When Cs2 F5 Ni1 (P4/mmm, No. 123) (-3.6% strain along the [001] axis, no transverse cell relaxation) is calculated with DFT (r2SCAN), the highest zone-centre vibration of the computed cell is 574.2 cm⁻¹, the largest spin moment on one atom is 0.824 μB, the energy relative to the unstrained cell is 7.298 meV/atom and the uniaxial stress, positive in tension is -3.307 GPa. We ran BLYP on O6 Pb1 Sc2 Sn1 (R-3, No. 148) and found that its energy of formation is -2.5 eV per atom. We ran r²SCAN+rVV10 on boron nitride (P-6m2, No. 187) (under an applied pressure of 4.5 GPa) and found that its volume is 8 Å³ per atom. Experiment gives BN (F-43m) at ambient pressure a volume of 5.91 Å³/atom (diffraction). When Mo1 Pt2 (Immm, No. 71) (-1% axial strain in the [010] direction) is calculated with PET-OMAD-S (machine-learned potential), the energy relative to the unstrained cell is 1.082 meV/atom and the uniaxial stress, positive in tension is -2.415 GPa. We ran DFT (LDA) on H2 I1 La1 (R-3m, No. 166) and found that its energy of formation is -1.2 eV per atom. We ran DFT-PBEsol on SrLaAg2Sb2 (P-3m1) and found that its volume is 27 Å³ per atom. When In1 Sb3 Ti2 (P-4m2, No. 115) is calculated with DFT (r2SCAN), the resistivity at 300 K is 52 μΩ cm. We ran DFT-PBEsol on C3 Ga2 Hf5 (R-3m, No. 166) and found that its elastic constant C33 is 281.9 GPa, its elastic constant C44 is 114.6 GPa, its Poisson's ratio (Hill average) is 0.200, its longitudinal speed of sound in a polycrystal is 5.246 km/s, its transverse speed of sound in a polycrystal is 3.211 km/s and its elastic Debye temperature is 426.0 K. When K2 Li2 Se4 Ti1 (C222, No. 21) (+1.5% shear, axes [100] and [001]) is calculated with DFT-PBEsol, the lowest optical phonon at the zone centre (negative if imaginary) is 29.13 cm⁻¹, the mean electronic relative permittivity is 4.497 and the long-wavelength refractive index (mean over directions) is 2.121. When Ti3Ni (Pm-3n) is calculated with PET-OMat-S (machine-learned potential) (remark: without LO-TO splitting), the top optical phonon is 301 cm⁻¹. When Au1 C1 Mo2 (R3m, No. 160) is calculated with DFT-PBEsol, the elastic constant C13 is 195.3 GPa, the elastic constant C33 is 362.2 GPa, the elastic constant C44 is 71.83 GPa, the Drude plasma energy (mean over directions) is 4.444 eV, the Drude plasma energy (in the basal plane) is 4.743 eV and the Drude plasma energy (along c) is 3.774 eV. When ordered In0.2Ga0.8P (R3m, No. 160) (+1% axial strain in the [0001] direction) is calculated with DFT (r2SCAN) (remark: without LO-TO splitting), the top optical phonon is 383 cm⁻¹. We ran r²SCAN-L on Al4 Cu1 Ir2 Ni1 (C222, No. 21) and found that its volume is 13 Å³ per atom. We ran AM05 on MoCu3 (Pm-3m) (on the lattice of MoZn3) and found that its density of states within about 0.2 eV of the Fermi level is 1.766 states/eV per atom, its mean Fermi velocity is 1.684 10⁵ m/s, its spin polarisation near the Fermi level is -46.16 % and its largest spin moment on one atom is 0.933 μB. We ran hybrid DFT (HSE06) on LiYSe2 (P4/mmm) and found that its density is 4.611 g/cm³, its mean distance to the nearest neighbour is 2.762 Å, its lattice constant a is 4.068 Å, its lattice constant c is 5.524 Å and its mean distance from the Se site to its 6 nearest neighbours is 2.838 Å. When Rb4RuO4 (C2/m) (+1.12% shear strain between [100] and [010]) is calculated with DFT (r2SCAN), the largest spin moment on one atom is 1.129 μB, the energy relative to the unstrained cell is 0.068 meV/atom and the shear stress is 0.092 GPa. When Sr2SF2 (P-3m1) is calculated with vdW-DF-C09 (remark: without LO-TO splitting), the top optical phonon is 291 cm⁻¹. We ran MACE-MPA-0+D3(BJ) (machine-learned potential) on Al2 Na2 O1 Se3 (C2, No. 5) and found that its energy of formation is -1.4 eV per atom. When Cu2 S3 Te1 Y2 (Cm, No. 8) is calculated with hybrid DFT (HSE06) (remark: doubtful: it includes the strain energy of another functional's geometry), the energy of mixing from YCuS2 and YCuTe2 in the P3m1 structure is 72.53 meV/atom. We ran MACE-MPA-0 (machine-learned potential) on PdCu4Sb (F-43m) and found that its shear modulus (Hill average) is 32.35 GPa, its Young's modulus (Hill average) is 88.36 GPa, its elastic constant C11 is 146.7 GPa, its elastic constant C12 is 90.99 GPa, its elastic constant C44 is 35.75 GPa and its Poisson's ratio (Hill average) is 0.366. We ran HLE16 on CaHOBr (P63mc) and found that its mean electronic relative permittivity is 2.689, its long-wavelength refractive index (mean over directions) is 1.640 and its birefringence (extraordinary less ordinary index) is 0.005. When Br1 F2 Rb1 (P6_3/mmc, No. 194) (-2% isotropic strain within the (0001) plane) is calculated with AM05 (remark: without LO-TO splitting), the top optical phonon is 509 cm⁻¹. We ran r²SCAN+SOC on ordered In0.25Ga0.75As (Pm, No. 6) (in the InGa3P4 lattice) and found that its calculated smallest direct gap is 0.920 eV. When In0.25Ga0.75As (alloy, F-43m) is measured, the band gap is 1.18 eV (film, strained on GaAs, optical measurement). We ran GW (G0W0@r²SCAN) on ZnAl4P4S (R3m) and found that its calculated smallest direct gap is 3.458 eV.